Computed values

InAl4GaN6 (P1); PBEsol; electron effective mass: 0.25 m_e
Cd$_2$Cl$_6$Hg, atomically thin sheet; HSE06@PBE; calculated widest gap near the Fermi level: 4.146 eV; calculated gap between filled and empty levels: 4.146 eV
(11-20) B$_2$NP surface (R3m), 8.7 Å film; PBEsol; mean distance to the nearest neighbour: 1.631 Å; distance between the film's outermost nuclei: 8.108 Å; shortest distance between two atoms: 1.482 Å
zinc sulphide (ZnS), (110) slab, about 10 Å thick, with Se for the outermost S; HSEsol; electron affinity: 3.21 eV
MoTe$_4$W (Pmma); WC (remark: doubtful); hole mass (harmonic mean over directions): 1.389 m_e
carbon (C) (R-3m), atomically thin sheet, 1 layer; PW91 (remark: doubtful); work function: 4.28 eV [expt.: C (graphene monolayer, P63/mmc): work function = 4.47 eV (monolayer, UPS)]
MoW, (001) slab, about 13 Å thick ({110} on the underlying cubic axes); r²SCAN (remark: doubtful: the average over energy may be far from the value at the Fermi level itself, and can even change the other way); density of states within about 0.2 eV of the Fermi level: 0.615 states/eV per atom
Mg$_2$O$_5$Zn$_3$ (Cm), point defect Fe$_{Zn}$ (site 2 of 3), 1 in 9; SCAN; net spin moment of the cell: 4.087 μB; largest spin moment on one atom: 3.590 μB
HSi (P-3m1), point defect Sb$_{Si}$, 1 in 18; LDA (remark: doubtful: it relaxed to a cell whose proportions differ from the given one's by over 8%); net spin moment of the cell: 0.000 μB; largest spin moment on one atom: 0.000 μB
FeH$_4$MnO$_4$ (P2/m), atomically thin sheet, 2 layers; HSE06 (remark: not the ground state); largest spin moment on one atom: 4.308 μB
CoSi2, (110) film, about 8 Å thick, with Cu for the outermost Si; BLYP; calculated band gap: 0.00 eV
spinel LiTi2O4 (Fd-3m), Cl substituting for O, 12.5% Cl; LDA; density of states within about 0.4 eV of the Fermi level: 0.549 states/eV per atom
(010) CN$_2$Ta$_3$ surface (Amm2), 9.2 Å film; PBE; mean distance to the nearest neighbour: 2.058 Å; distance between the film's outermost nuclei: 8.264 Å; shortest distance between two atoms: 1.985 Å
AlGa$_2$InO$_8$Zn$_2$ (Pm); PBE; calculated band gap: 1.55 eV
(110) HfN$_3$Zr$_2$ surface (I4/mmm), 9.2 Å film; PBE; mean distance to the nearest neighbour: 2.213 Å; distance between the film's outermost nuclei: 7.015 Å; shortest distance between two atoms: 2.122 Å
AlAsNi$_2$ (Pmc2$_1$); PBEsol; formation energy: -0.44 eV/atom
Ti$_{2}$Cl$_{3}$IBr$_{2}$ (Pm, monoclinic); PBE+D3(BJ); volume: 26.9 Å³/atom
Ge$_3$Si$_4$Sn (Pm); PBEsol; volume: 22.6 Å³/atom
ZrSnS4 (P2/m), sheet, 3 layers; MACE-MPA-0+D3(BJ) (machine-learned potential); cleavage energy: 0.45 J/m2
W2MoGe2Si4 (Cm), Al substituting for Ge (next to 1 Mo, 5 Si and 4 W), 1 in 6; WC (remark: doubtful: it includes the strain energy of another functional's geometry); substitution energy: -0.57 eV
Ta3MoCo2 (Fmm2); MACE-MPA-0 (machine-learned potential); formation energy: -0.20 eV/atom
In$_5$Ta$_3$ (Im-3m); PBE (remark: doubtful: it includes the strain energy of another functional's geometry); formation energy: 0.54 eV/atom
Al$_{16}$Pt$_7$Ti$_6$ (Fm-3m); TPSS; density of states within about 0.4 eV of the Fermi level: 0.343 states/eV per atom
HfZrN2 (C2/m); revPBE; density of states within about 0.4 eV of the Fermi level: 0.319 states/eV per atom
GaGe$_2$Te$_2$Tl (R3m), atomically thin sheet, 1 layer; PET-MAD-S 1.6+D3(BJ) (machine-learned potential); cleavage energy: 0.29 J/m2
In2PAs (P3m1); PBE; lattice constant a: 4.285 Å; lattice constant c: 7.045 Å; density: 4.973 g/cm³; mean distance to the nearest neighbour: 2.610 Å; shortest distance between two atoms: 2.591 Å
Al$_4$As$_3$P (P-43m); PBEsol; hole mass (harmonic mean over directions): 0.254 m_e; shear modulus (Hill average): 41.13 GPa; Young's modulus (Hill average): 104.5 GPa; highest zone-centre vibration of the computed cell: 395.7 cm⁻¹; energy of mixing from AlAs and AlP in the F-43m structure: 5.167 meV/atom; Poisson's ratio (Hill average): 0.271
GaLuO$_3$ (Cm); PBEsol; lattice constant a: 12.39 Å; lattice constant b: 3.165 Å; lattice constant c: 6.595 Å
β-triniobium octabromide, atomically thin sheet, 1 layer; PBE+D3(BJ); work function: 4.38 eV
Ge$_3$N$_8$Si$_3$ (P-6), point defect C$_{N}$ (next to 3 Si), 12.5% C; PBE+D3 (remark: doubtful); net spin moment of the cell: 0.111 μB; largest spin moment on one atom: 0.093 μB
(100) Si$_2$TiZr surface (Pmn2$_1$), 7.5 Å film; LDA; surface energy: 2.21 J/m2
yttrium monochloride (YCl) (R-3m), atomically thin sheet, 1 layer; LDA (remark: doubtful: it includes the strain energy of another functional's geometry); cleavage energy: 0.12 J/m2